{"compound": "MgZnO2", "space_group": "R-3m", "method": "PBE0@PBE", "calculated smallest direct gap [eV]": 5.579, "expt.": "MgZnO2 (alloy, P63mc): band gap 4.5 eV (film)"}
{"compound": "2H-tin(IV) sulfide", "space_group": "P-3m1", "system": "(0001) in-plane biaxial strain of +0.5%", "method": "GW (G₀W₀@PBE)", "calculated band gap [eV]": 2.00, "expt.": "unstrained SnS2 (hexagonal, P-3m1): band gap 2.3 eV"}
{"compound": "ordered Al0.5Ga0.5P", "space_group": "P-4m2", "method": "GFN1-xTB (tight binding)", "volume [Å³/atom]": 21.9}
{"compound": "ordered Cs0.5Rb0.5SnBr3", "space_group": "P4/mmm", "system": "(100) in-plane biaxial strain of +1%", "method": "HSE06@PBE", "calculated smallest direct gap [eV]": 1.017}
{"compound": "TaNbO5", "space_group": "Pmc2_1", "system": "uniaxial [010] strain of +1.5%", "method": "PBE", "longest distance from Ta to its first shell of neighbours [Å]": 2.078, "mean transverse strain [%]": -0.219}
{"compound": "HfZr2CN2", "space_group": "C2", "system": "uniaxial [010] strain of +2.4%", "method": "PBE", "volume [Å³/atom]": 12.5}
{"compound": "Ru11Rh", "space_group": "Amm2", "system": "-2.4% biaxial strain in the (010) plane", "method": "PET-OMat-S (machine-learned potential)", "energy relative to the unstrained cell [meV/atom]": 31.26, "mean in-plane stress, positive in tension [GPa]": -15.81}
{"compound": "Sr3BAsO3", "space_group": "P63/mmc", "method": "MACE-MPA-0 (machine-learned potential)", "remark": "without LO-TO splitting", "top optical phonon [cm-1]": 1193}
{"compound": "Ni2AlSe2", "space_group": "I4/mmm", "method": "PBE", "lowest optical phonon at the zone centre (negative if imaginary) [cm⁻¹]": -50.45}
{"compound": "anti-Ruddlesden-Popper Ca4Sb2O", "space_group": "I4/mmm", "system": "(001) in-plane biaxial strain of -2%", "method": "PET-OMat-S (machine-learned potential)", "lowest optical phonon at the zone centre (negative if imaginary) [cm⁻¹]": -30.69}
{"compound": "ordered Ge0.5Si0.5O2", "space_group": "C2", "system": "pressurized to 4 GPa", "method": "HSE06@PBE", "calculated smallest direct gap [eV]": 6.368}
{"compound": "InVC2", "space_group": "P3m1", "system": "uniaxial [0001] strain of +2%", "method": "PBE", "lattice constant a [Å]": 3.491, "lattice constant c [Å]": 10.75, "density [g/cm³]": 5.554, "mean distance to the nearest neighbour [Å]": 2.001, "shortest distance from C to its first shell of neighbours [Å]": 1.830, "longest distance from C to its first shell of neighbours [Å]": 2.231}
{"compound": "TiMoCo", "space_group": "Ima2", "system": "-1.2% biaxial strain in the (100) plane", "method": "PET-OMat-S (machine-learned potential)", "volume [Å³/atom]": 14.0}
{"compound": "HgBiO2", "space_group": "P4mm", "system": "pressurized to 2 GPa", "method": "PBE", "change in volume [%]": -8.201}
{"compound": "hexagonal trirubidium antimonide", "method": "CHGNet 0.3.0 (machine-learned potential)", "volume [Å³/atom]": 50.2}
{"compound": "ordered Zr0.5Ti0.5Si2", "space_group": "Amm2", "system": "uniaxial [010] strain of +0.5%", "method": "PBE", "density of states at the Fermi level [states/eV per atom]": 0.208, "energy relative to the unstrained cell [meV/atom]": 0.216, "uniaxial stress, positive in tension [GPa]": 0.987}
{"compound": "CuZr", "space_group": "Cm", "system": "(010) in-plane biaxial strain of -2%", "method": "PET-OMAD-S (machine-learned potential)", "energy relative to the unstrained cell [meV/atom]": 5.459, "mean in-plane stress, positive in tension [GPa]": -2.650}
{"compound": "InFeTiO4", "space_group": "Imma", "method": "PBE+U", "calculated gap between filled and empty bands at the mesh's k-points, which can be wider than the band gap (0 if under 0.1 eV) [eV]": 0.00}
{"compound": "CdMnCl4", "system": "two-dimensional (2D) nanosheet, +3.6% in-plane biaxial strain", "method": "r2SCAN", "net moment [μB/atom]": 0.83}
{"compound": "GeTiO4", "space_group": "Cmmm", "method": "PET-MAD-S 1.6 (machine-learned potential)", "bulk modulus [GPa]": 227}
{"compound": "AlBN2", "space_group": "P3m1", "system": "(0001) in-plane biaxial strain of +1%", "method": "HSE06@PBE", "calculated smallest direct gap [eV]": 6.384}
{"compound": "Ge5Si", "space_group": "Imm2", "system": "+1% biaxial strain in the (001) plane", "method": "r2SCAN", "energy relative to the unstrained cell [meV/atom]": 1.824, "mean in-plane stress, positive in tension [GPa]": 1.463}
{"compound": "ordered PbZr0.5Ti0.5O3", "space_group": "P4mm", "method": "HSE06", "calculated band gap [eV]": 3.51}
{"compound": "Sr2ZrSnO6", "space_group": "I4/m", "method": "PBEsol", "energy relative to the Pmm2 structure [meV/atom]": -48.50}